{"formula": "Ba2IrZnN", "sg": "P4/mmm", "xc": "LDA", "V/N [Å³ per atom]": 24}
{"formula": "Sr4N2ClI", "sg": "R-3m", "xc": "PET-OMat-S (machine-learned potential)", "V/N [Å³ per atom]": 26}
{"formula": "Cu2Ga2SeS3", "sg": "C2", "xc": "MS-B86bl", "V/N [Å³ per atom]": 20}
{"formula": "CaSc2TiO6", "sg": "R3", "xc": "evGW@r²SCAN", "calculated bandgap [eV]": 6.9}
{"formula": "Ge5Si3", "sg": "Amm2", "xc": "r²SCAN", "remark": "without LO-TO splitting", "maximum zone-center phonon frequency (no LO-TO splitting) [1/cm]": 466}
{"formula": "LaCu4Ag2", "sg": "I4/mmm", "xc": "HSE06", "density of electronic states g(E) within roughly 0.2 eV on either side of the Fermi level [states/eV per atom]": 0.516}
{"formula": "Ga2Al4N3As3", "sg": "Cm", "case": "-0.8% uniaxial strain along [100]", "xc": "GGA-PBEsol", "remark": "without LO-TO splitting", "maximum zone-center phonon frequency (no LO-TO splitting) [1/cm]": 678}
{"formula": "SrAg2P2", "sg": "I4/mmm", "xc": "LDA", "remark": "without LO-TO splitting", "maximum zone-center phonon frequency (no LO-TO splitting) [1/cm]": 366}
{"formula": "ZrV2S2Se4", "sg": "C2/m", "xc": "LDA", "density of electronic states g(E) within roughly 0.2 eV on either side of the Fermi level [states/eV per atom]": 0.601, "degree of spin polarisation around EF [%]": 25.00, "highest spin moment of any atom [μ_B]": 0.714}
{"formula": "TaTiB4", "sg": "Pmma", "case": "2/2 SL", "xc": "r²SCAN", "formation energy per atom [eV per atom]": -0.9}
{"formula": "LaSnO", "sg": "P4/nmm", "xc": "MACE-MPA-0 (machine-learned potential)", "V/N [Å³ per atom]": 23}
{"formula": "PtCd", "sg": "P4/nmm", "xc": "r²SCAN", "density of electronic states g(E) within roughly 0.2 eV on either side of the Fermi level [states/eV per atom]": 0.446, "unscreened plasma energy averaged over polarisation directions [eV]": 6.329, "ħω_p,ab [eV]": 6.682, "bare c-axis plasma frequency ωp,c [eV]": 5.555, "orientation-averaged ρλ product [10⁻¹⁶ Ω m²]": 9.994, "product of resistivity and electron mean free path in the ab plane [10⁻¹⁶ Ω m²]": 8.533}
{"formula": "Hf6CNO", "sg": "P312", "case": "-1.5% uniaxial strain parallel to [1-100]", "xc": "HSE06", "calculated bandgap [eV]": 0.0}
{"formula": "Mg3Hg2Te5", "sg": "R3m", "case": "under 1 GPa", "xc": "r²SCAN", "lowest q = 0 optical phonon frequency ν_opt (minus sign if imaginary) [1/cm]": 15.98}
{"formula": "ZnIn2", "sg": "I4/mcm", "xc": "LDA", "V/N [Å³ per atom]": 21}
{"formula": "CrIr3", "sg": "Pm-3m", "case": "+0.75% biaxial strain parallel to (110)", "xc": "r²SCAN", "V/N [Å³ per atom]": 14}
{"formula": "TiAl7", "sg": "Fm-3m", "xc": "EAM (force field)", "polycrystalline longitudinal sound velocity [km s⁻¹]": 5.671, "polycrystalline transverse sound velocity [km s⁻¹]": 2.792, "Debye temperature (elastic) [K]": 364.0}
{"formula": "BeHg4STe4", "sg": "Imm2", "xc": "GGA-PBEsol", "remark": "without LO-TO splitting", "maximum zone-center phonon frequency (no LO-TO splitting) [1/cm]": 404}
{"formula": "AgInTe2", "sg": "R3m", "lab value": "AgInTe2 (chalcopyrite, I-42d): thermal conductivity 0.015 W/(cm K), thermal conductivity 1.55 W/(m K)", "xc": "r²SCAN", "remark": "metallic, and in good metals electrons carry most of the heat; the lattice part leaves out scattering by electrons, so may be too high", "lowest q = 0 optical phonon frequency ν_opt (minus sign if imaginary) [1/cm]": 26.01, "mean κ_lat (T = 300 K) [W/(m K)]": 1.234, "lattice thermal conductivity perpendicular to the c axis at 300 K [W/(m K)]": 1.429, "average κL at 300 K (isotopically pure) [W/(m K)]": 1.237}
{"formula": "Ta4Cr", "sg": "R-3m", "xc": "vdW-DF3-opt1", "V/N [Å³ per atom]": 16}
{"formula": "Ba4PI5", "sg": "C2/m", "xc": "r²SCAN", "formation energy per atom [eV per atom]": -2.0}
{"formula": "NaMoCl6", "sg": "R-3", "case": "+1% uniaxial strain parallel to [0001]", "xc": "PET-OMat-S (machine-learned potential)", "V/N [Å³ per atom]": 28}
{"formula": "MgCdZn2S4", "sg": "Cm", "xc": "HSE06", "calculated smallest valence-to-conduction band gap at the same k-point [eV]": 3.069}
{"formula": "MgLaPdAg", "sg": "R3m", "xc": "GGA-PBEsol", "orientation-averaged ρλ product [10⁻¹⁶ Ω m²]": 14.89, "product of resistivity and electron mean free path in the ab plane [10⁻¹⁶ Ω m²]": 11.85, "bulk resistivity × MFP, c direction [10⁻¹⁶ Ω m²]": 30.60, "Poisson's ratio (Hill)": 0.323, "polycrystalline longitudinal sound velocity [km s⁻¹]": 3.819, "polycrystalline transverse sound velocity [km s⁻¹]": 1.953}
{"formula": "TiNbCu2Si4", "sg": "P4mm", "xc": "optPBE-vdW", "formation energy per atom [eV per atom]": -0.4}
{"formula": "ScMoN3", "sg": "Ama2", "xc": "GGA-PBEsol", "electron effective mass [m_0]": 1.00}
{"formula": "TiNbWAg", "sg": "Pmmm", "xc": "TM", "density of electronic states g(E) within roughly 0.2 eV on either side of the Fermi level [states/eV per atom]": 0.896, "mean Fermi speed [10⁵ m/s]": 3.515}
{"formula": "BaSrCd2Zn2", "sg": "P-3m1", "case": "using the BaSrAg2Zn2 cell parameters", "xc": "LDA", "remark": "doubtful", "density of electronic states g(E) within roughly 0.2 eV on either side of the Fermi level [states/eV per atom]": 0.798}
{"formula": "beta-Ga2O3", "sg": "C2/m", "case": "-3% biaxial strain in the (001) plane", "lab value": "unstrained Ga2O3 (β, C2/m): band gap 5.0 eV", "xc": "MS-B86bl", "calculated bandgap [eV]": 2.8}
{"formula": "V3Mo2", "sg": "R-3m", "case": "under 6 GPa", "xc": "r²SCAN", "remark": "without LO-TO splitting", "maximum zone-center phonon frequency (no LO-TO splitting) [1/cm]": 291}
{"formula": "WMoPt4", "sg": "P4/mmm", "case": "+1.6% uniaxial strain parallel to [001]", "xc": "r²SCAN", "remark": "without LO-TO splitting", "maximum zone-center phonon frequency (no LO-TO splitting) [1/cm]": 228}
{"formula": "SrZnO2", "sg": "Cmcm", "case": "on the lattice of BaZnO2", "lab value": "SrZnO2 (Pnma): band gap 3.95 eV (nanostructure, optical absorption edge)", "xc": "r²SCANh", "calculated smallest valence-to-conduction band gap at the same k-point [eV]": 2.975}